{"compound": "Cs4SiTe4", "space_group": "P-43n", "method": "r2SCAN+rVV10", "remark": "without LO-TO splitting", "highest optical phonon frequency at Γ [cm^-1]": 351}
{"compound": "ZnRe2O8", "space_group": "P-3m1", "method": "r2SCAN+rVV10", "remark": "has imaginary modes; without LO-TO splitting", "highest optical phonon frequency at Γ [cm^-1]": 1051}
{"compound": "orthorhombic LiNiAsO4", "space_group": "Pnma, orthorhombic", "method": "r2SCAN+U", "remark": "without LO-TO splitting", "highest optical phonon frequency at Γ [cm^-1]": 886}
{"compound": "monoclinic La2MnVO6", "space_group": "P21/c, monoclinic", "method": "r2SCAN+U", "remark": "without LO-TO splitting", "highest optical phonon frequency at Γ [cm^-1]": 619}
{"compound": "K2PbO3", "space_group": "Pnma", "method": "DFT-r2SCAN", "remark": "without LO-TO splitting", "highest optical phonon frequency at Γ [cm^-1]": 600}
{"compound": "Co4SnSb12", "space_group": "Im-3", "method": "DFT-r2SCAN", "remark": "has imaginary modes; without LO-TO splitting", "highest optical phonon frequency at Γ [cm^-1]": 251}
{"compound": "PtAsP", "space_group": "P213", "method": "DFT-r2SCAN", "remark": "without LO-TO splitting", "highest optical phonon frequency at Γ [cm^-1]": 416}
{"compound": "cubic PbF2", "space_group": "Fm-3m, cubic", "method": "DFT-r2SCAN", "remark": "without LO-TO splitting", "highest optical phonon frequency at Γ [cm^-1]": 250, "observed": "highest zone-centre phonon = 257 cm⁻¹ (300 K, Raman scattering)"}
{"compound": "orthorhombic Eu2TiO5", "method": "DFT-r2SCAN", "remark": "without LO-TO splitting", "highest optical phonon frequency at Γ [cm^-1]": 817}
{"compound": "monoclinic CrTeSe4", "space_group": "P2/m, monoclinic", "method": "r2SCAN+rVV10", "remark": "without LO-TO splitting", "highest optical phonon frequency at Γ [cm^-1]": 277}
{"compound": "trigonal W2MoTe2S4", "space_group": "P3m1, trigonal", "method": "r2SCAN+rVV10", "remark": "has imaginary modes; without LO-TO splitting", "highest optical phonon frequency at Γ [cm^-1]": 423}
{"compound": "SrCaSb", "space_group": "I4/mmm", "method": "r2SCAN+rVV10", "remark": "without LO-TO splitting", "highest optical phonon frequency at Γ [cm^-1]": 218}
{"compound": "FeSi4P4", "space_group": "P1", "method": "DFT-r2SCAN", "remark": "without LO-TO splitting", "highest optical phonon frequency at Γ [cm^-1]": 524}
{"compound": "rhombohedral LaAu3F12", "space_group": "R-3c, rhombohedral", "method": "DFT-r2SCAN", "remark": "without LO-TO splitting", "highest optical phonon frequency at Γ [cm^-1]": 634}
{"compound": "rhombohedral AgPS2", "space_group": "R-3, rhombohedral", "method": "DFT-r2SCAN", "remark": "without LO-TO splitting", "highest optical phonon frequency at Γ [cm^-1]": 484}
{"compound": "monoclinic Ca2NbMoO6", "space_group": "P21/c, monoclinic", "method": "r2SCAN+U", "remark": "without LO-TO splitting", "highest optical phonon frequency at Γ [cm^-1]": 774}
{"compound": "tetragonal Fr2PdCl5", "space_group": "P4/mmm, tetragonal", "method": "r2SCAN+rVV10", "remark": "without LO-TO splitting", "highest optical phonon frequency at Γ [cm^-1]": 315}
{"compound": "monoclinic Ca2BiScO6", "space_group": "P21/c, monoclinic", "method": "DFT-r2SCAN", "remark": "without LO-TO splitting", "highest optical phonon frequency at Γ [cm^-1]": 678}
{"compound": "rhombohedral Sr2ScWO6", "space_group": "R-3, rhombohedral", "method": "r2SCAN+U", "remark": "without LO-TO splitting", "highest optical phonon frequency at Γ [cm^-1]": 825}
{"compound": "monoclinic Ca2RhNbO6", "space_group": "P21/c, monoclinic", "method": "DFT-r2SCAN", "remark": "without LO-TO splitting", "highest optical phonon frequency at Γ [cm^-1]": 785}
{"compound": "tetragonal Cu2MgGeSe4", "space_group": "I-42m, tetragonal", "method": "DFT-r2SCAN", "remark": "without LO-TO splitting", "highest optical phonon frequency at Γ [cm^-1]": 290}
{"compound": "cubic Ba2CaTeO6", "space_group": "Fm-3m, cubic", "method": "DFT-r2SCAN", "remark": "without LO-TO splitting", "highest optical phonon frequency at Γ [cm^-1]": 745, "observed": "highest zone-centre phonon = 748 cm⁻¹ (powder, Raman)"}
{"compound": "hexagonal PrP3O9·3H2O", "space_group": "P-6, hexagonal", "method": "DFT-r2SCAN", "remark": "has imaginary modes; without LO-TO splitting", "highest optical phonon frequency at Γ [cm^-1]": 3726}
{"compound": "orthorhombic Dy3ReO7", "space_group": "C2221, orthorhombic", "method": "DFT-r2SCAN", "remark": "without LO-TO splitting", "highest optical phonon frequency at Γ [cm^-1]": 810}
{"compound": "Co2PdRhO6", "space_group": "R3", "method": "r2SCAN+U", "remark": "without LO-TO splitting", "highest optical phonon frequency at Γ [cm^-1]": 613}
{"compound": "orthorhombic YAgSeS", "space_group": "Cmm2, orthorhombic", "method": "DFT-r2SCAN", "remark": "without LO-TO splitting", "highest optical phonon frequency at Γ [cm^-1]": 296}
{"compound": "monoclinic Ba2Ni2ClF7", "space_group": "P21/m, monoclinic", "method": "r2SCAN+U", "remark": "without LO-TO splitting", "highest optical phonon frequency at Γ [cm^-1]": 513}
{"compound": "Sr2AuScO6", "space_group": "Fm-3m", "method": "DFT-r2SCAN", "remark": "has imaginary modes; without LO-TO splitting", "highest optical phonon frequency at Γ [cm^-1]": 794}
{"compound": "hcp Hf", "space_group": "P63/mmc, hexagonal", "method": "DFT-r2SCAN", "remark": "without LO-TO splitting", "highest optical phonon frequency at Γ [cm^-1]": 95}
{"compound": "Ba2CdAs2", "space_group": "Cmc21", "method": "r2SCAN+rVV10", "remark": "without LO-TO splitting", "highest optical phonon frequency at Γ [cm^-1]": 165}
{"compound": "BaPbO3", "space_group": "Imma", "method": "DFT-r2SCAN", "remark": "has imaginary modes; without LO-TO splitting", "highest optical phonon frequency at Γ [cm^-1]": 617}
{"compound": "tetragonal CdZnTe2", "space_group": "P-4m2, tetragonal", "method": "r2SCAN+rVV10", "remark": "without LO-TO splitting", "highest optical phonon frequency at Γ [cm^-1]": 172}